{"compound": "K2SnWO6", "space_group": "Fm-3m", "method": "DFT-r2SCAN", "calculated band gap [eV]": 3.3}
{"compound": "Sc₃Pd₂Mg", "space_group": "P4/mmm", "system": "in the unit cell of Sc₃Pd₂Zn", "method": "DFT-r2SCAN", "calculated band gap [eV]": 0.0}
{"compound": "K₃NaH₂O₂Cl₂", "space_group": "Pm", "method": "r2SCAN+D3(BJ)", "calculated band gap [eV]": 4.4}
{"compound": "ZnIr₂Ga", "space_group": "Fm-3m", "method": "DFT-HSE06", "calculated band gap [eV]": 0.0}
{"compound": "ZrZnSn₂", "space_group": "P4/mmm", "system": "under an applied pressure of 1.5 GPa", "method": "DFT-HSE06", "calculated band gap [eV]": 0.0}
{"compound": "SrIrAl₄Si₂", "space_group": "P4/mmm", "method": "DFT-HSE06", "calculated band gap [eV]": 0.0}
{"compound": "Mg₂Sb₂S₄BrCl", "space_group": "Cm", "method": "B3LYP+SOC", "calculated band gap [eV]": 2.9}
{"compound": "AlNbO₄ (aluminum niobate)", "space_group": "F-43m", "method": "DFT-HSE06", "calculated band gap [eV]": 6.6}
{"compound": "Sr₂CuInO₃S", "space_group": "P4/nmm", "method": "HISS+SOC", "calculated band gap [eV]": 2.7, "lab value": "band gap = 2.29 eV (powder, diffuse reflectance)"}
{"compound": "Fe₂Ni₂Al", "space_group": "R-3m", "method": "DFT-HSE06", "calculated band gap [eV]": 0.0}
{"compound": "AgGaTe2", "space_group": "I-42d", "method": "evGW0@r2SCAN", "calculated band gap [eV]": 1.3, "lab value": "band gap = 1.32 eV"}
{"compound": "In₄GaAsSb₄", "space_group": "Imm2", "system": "+2.4% (001) biaxial strain, out-of-plane dimension fixed", "method": "DFT-HSE06", "calculated band gap [eV]": 0.0}
{"compound": "Hf3InN", "space_group": "Pm-3m", "method": "DFT-HSE06", "calculated band gap [eV]": 0.0}
{"compound": "MnSnTaS6", "space_group": "P3m1", "method": "r2SCAN+rVV10", "calculated band gap [eV]": 0.0}
{"compound": "Y₂Ag₂Sn", "space_group": "P2/m", "method": "DFT-HSE06", "calculated band gap [eV]": 0.0}
{"compound": "Ga₅P₃As₂", "space_group": "C2", "method": "DFT-HSE06", "calculated band gap [eV]": 2.2, "lab value": "GaAs0.4P0.6 (alloy, F-43m): band gap = 2.1 eV (300 K)"}
{"compound": "Zr₄B₂SnGe", "space_group": "P-6m2", "method": "DFT-HSE06", "calculated band gap [eV]": 0.0}
{"compound": "AlInSi₂S₆", "space_group": "Cm", "system": "+2.4% strain applied along the [100] axis", "method": "HSE06+D3(BJ)", "calculated band gap [eV]": 1.8}
{"compound": "KScTe₂", "space_group": "R3m", "method": "M06", "calculated band gap [eV]": 2.3}
{"compound": "Mo2ZrN", "space_group": "Cmmm", "method": "HISS", "calculated band gap [eV]": 0.0}
{"compound": "WAlO₄", "space_group": "P2₁/c", "method": "AM05", "calculated band gap [eV]": 0.0}
{"compound": "CaSiTeO₆", "space_group": "P-6c2", "method": "DD-r2SCANH", "calculated band gap [eV]": 7.1}
{"compound": "In₂Ga₃AlP₆", "space_group": "Pmm2", "system": "in the unit cell of In₂Ga₃AlAs₆", "method": "optB88-vdW", "calculated band gap [eV]": 0.5}
{"compound": "ZnSiN₂ (zinc silicon nitride)", "space_group": "P3m1", "method": "DFT-HSE06", "calculated band gap [eV]": 2.1}
{"compound": "GeBiTe₂Se", "space_group": "C2", "system": "(001)-plane biaxial strain: -0.5%", "method": "HSE06+D3(BJ)", "calculated band gap [eV]": 0.4}
{"compound": "RbNaZn₂Sb₂", "space_group": "P-3m1", "system": "in the unit cell of RbNaZn₂As₂", "method": "AM05", "calculated band gap [eV]": 0.3}
{"compound": "HfZrTiN₃", "space_group": "P-6m2", "method": "DFT-PBEsol", "calculated band gap [eV]": 0.0}
{"compound": "Ag₅BrI₄", "space_group": "I4/mmm", "system": "(110)-plane biaxial strain: +1%", "method": "DFT-PBEsol", "calculated band gap [eV]": 0.4}
{"compound": "InS", "space_group": "Pnnm", "system": "+1% biaxial strain in the (001) plane", "method": "DFT-PBEsol", "calculated band gap [eV]": 0.8, "lab value": "unstrained InS (β, orthorhombic, Pnnm): band gap = 2.07 eV (indirect)"}
{"compound": "NiWF₆", "space_group": "R-3", "method": "DFT-HSE06", "calculated band gap [eV]": 2.1}
{"compound": "Al₂ZrO₅", "space_group": "Cmcm", "system": "(001)-plane biaxial strain: -0.5%", "method": "sX-LDA", "calculated band gap [eV]": 6.3}
{"compound": "GaAlInB₂N₅", "space_group": "Cm", "method": "DD-r2SCANH", "calculated band gap [eV]": 3.7}